Simulation summary

crystal	space group	method	result	observed
calcite-type GaBO3	R-3c	DFT-PBE	crystal density 4.790 g/cm^3; nearest-neighbor distance averaged over all atoms 1.513 angstrom; a 4.626 angstrom; unit-cell edge length c 14.43 angstrom; mean distance d_avg of the 6 nearest atoms from the Ga site 2.022 angstrom	a = 4.571, c = 14.192 Å (single crystal, 293 K, single-crystal X-ray diffraction)
B7N6Sb	No. 119	DFT-PBEsol	crystal density 4.460 g/cm^3; nearest-neighbor distance averaged over all atoms 1.640 angstrom; a 2.589 angstrom; unit-cell edge length c 31.27 angstrom; mean distance d_avg of the 4 nearest atoms from the Sb site 2.589 angstrom	-